Calculated properties

V-Cr compound V$_{7}$Cr$_{6}$ (space group R$\bar{3}$m), under biaxial strain of +4.5% in the (0001) plane by OFR2 (remark: doubtful: the average over energy may be far from the value at the Fermi level itself, and can even change the other way) → near-Fermi-level density of states (DOS, window half-width ≈ 0.4 eV) 1.024 states/eV per atom
Ti-Co-Pt-Al compound TiCoPtAl (space group F$\bar{4}$3m), +1.2% axial strain in the [001] direction by r²SCAN+rVV10 → near-Fermi-level density of states (DOS, window half-width ≈ 0.2 eV) 0.202 states/eV per atom, ⟨v$_{F}$⟩ 2.895 10⁵ m/s, spin polarisation near the Fermi level 83.17 %, maximum site-projected spin moment 1.685 Bohr magnetons, strain energy 0.855 meV/atom, axial stress under uniaxial loading (tensile positive) 1.736 GPa
Ru-Co-Al compound RuCo$_{4}$Al$_{5}$ (space group P4/mmm) by DFT-PBEsol (remark: without LO-TO splitting) → highest optical phonon frequency at Γ 420 1/cm
Sr$_{3}$Sc$_{2}$O$_{7}$ (strontium scandium oxide) (space group I4/mmm) by DFT-r2SCAN → V/N 14.6 Å^3/atom
Ta3B4 (space group Immm) by DFT-r2SCAN → unit-cell edge length a 3.136 Å, b-axis lattice constant 3.289 Å, c-axis length 14.02 Å, crystallographic density D$_{x}$ 13.46 g/cm³, avg. NN distance r$_{NN}$ 2.065 Å [experiment: a = 3.133 Å (on the paper's own axes), density = 13.69 g/cm³ (D7b, X-ray density)]
Pb2AlTaO6 (space group P4/mmm), on the lattice of Pb2FeTaO6 by MS2 → energy at which optical absorption first reaches 10 per micrometre 3.462 eV, 589 nm reflectivity 21.84 %, refractive index at a wavelength of 589 nm 2.755, extinction coefficient at 589 nm 0.003, refractive index at a wavelength of 193 nm 2.126, extinction coefficient at 193 nm 2.106
AgAu$_{3}$Al$_{4}$O$_{8}$ (silver gold aluminum oxide) (space group R$\bar{3}$m) by DFT-HSE06 → E$_{f}$ -1.97 eV atom⁻¹
MgTiO3 (space group R-3), R-3 order with 62% unlike pairs by DFT-HSE06 → E$_{f}$ -3.06 eV atom⁻¹ [experiment: MgTiO3 (geikielite, rhombohedral, R-3): formation enthalpy = -1573 kJ/mol (298 K)]
Nb-Fe-Rh compound Nb$_{6}$FeRh (space group Pm$\bar{3}$) by DFT-HSE06 → near-Fermi-level density of states (DOS, window half-width ≈ 0.2 eV) 0.418 states/eV per atom
Cs$_{2}$TlAlCl$_{6}$ (cesium thallium aluminum chloride) (space group Fm$\bar{3}$m) by revM06 → calculated lowest direct bandgap 6.831 eV
Mg2ZnSe2Te (space group I-4m2) by LDA+U → calculated band gap E$_{g}$ 1.55 eV
Mn4GeC2As (space group P-6m2) by DFT-HSE06 → near-Fermi-level density of states (DOS, window half-width ≈ 0.2 eV) 0.379 states/eV per atom, spin polarisation near the Fermi level 13.33 %, maximum site-projected spin moment 3.713 Bohr magnetons